Within r2SCAN, C1 Co1 Y1 (No. 131) is found to have an energy of formation of -0.4 eV per atom. Br1 Mo1 Na1 O6 (No. 18) was studied in r²SCAN+rVV10, where its energy of formation equals -1.2 eV per atom. Within r²SCAN+rVV10, 1T-rhodium ditelluride is found to have an energy of formation of -0.4 eV per atom. Within r2SCAN, Bi1 Sb3 (No. 11) is found to have an energy of formation of 0.0 eV per atom. Within r²SCAN+U, O8 Pt1 Ti3 (No. 113) is found to have an energy of formation of -2.6 eV per atom. Within r2SCAN, Cu1 Gd1 O2 (No. 166) is found to have an energy of formation of -2.5 eV per atom. Within r2SCAN, Ti3VB6 (Amm2) is found to have an energy of formation of -1.0 eV per atom. Mn4 O13 Sr7 (No. 14) was studied in r²SCAN+U, where its energy of formation equals -2.7 eV per atom. O3 Ra1 Si1 (No. 15) was studied in r2SCAN, where its energy of formation equals -3.2 eV per atom. Within r²SCAN+rVV10, In4 Se3 Te7 (No. 10) is found to have an energy of formation of -0.4 eV per atom. ZrSiSe (P4/nmm) was studied in rev-vdW-DF2, where its energy of formation equals -1.1 eV per atom. Ge1 Si2 (No. 141) was studied in r²SCAN+rVV10, where its energy of formation equals 0.0 eV per atom. HfTiO4 (I41/amd) was studied in r2SCAN, where its energy of formation equals -3.5 eV per atom. Measurements on HfTiO4 (orthorhombic alpha-PbO2 type, disordered, Pbcn) find a formation enthalpy of -3.513 eV/atom (powder, 298 K, oxide-melt solution calorimetry with tabulated oxide enthalpies). Within r²SCAN+rVV10, Ac2 Ag1 In1 (No. 225) is found to have an energy of formation of -0.4 eV per atom. Within r2SCAN, SrB2O4 (strontium metaborate) (No. 14) is found to have an energy of formation of -2.9 eV per atom. Ga2 O7 Ti3 (No. 11) was studied in r²SCAN+U, where its energy of formation equals -2.6 eV per atom. Bi2FeCrO6 (bismuth iron chromium oxide) (No. 146) was studied in HSE06, where its energy of formation equals -1.5 eV per atom. Within r2SCAN, NbBO4 (I41/a) is found to have an energy of formation of -2.6 eV per atom. Within PBEsol, Cd17 K2 (No. 166) is found to have an energy of formation of 0.0 eV per atom. ZrNb3O6 (P6322) was studied in r2SCAN, where its energy of formation equals -2.7 eV per atom. Within r2SCAN, Hg3 O12 Sr1 Ti4 (No. 204) is found to have an energy of formation of -2.4 eV per atom. B2 Fe5 Si1 (No. 140) was studied in r2SCAN, where its energy of formation equals -0.3 eV per atom. N2 W3 (No. 166) was studied in vdW-DF-cx, where its energy of formation equals -0.4 eV per atom. Within r²SCAN+rVV10, In4 Mg1 P4 Te1 (No. 1) is found to have an energy of formation of -0.4 eV per atom.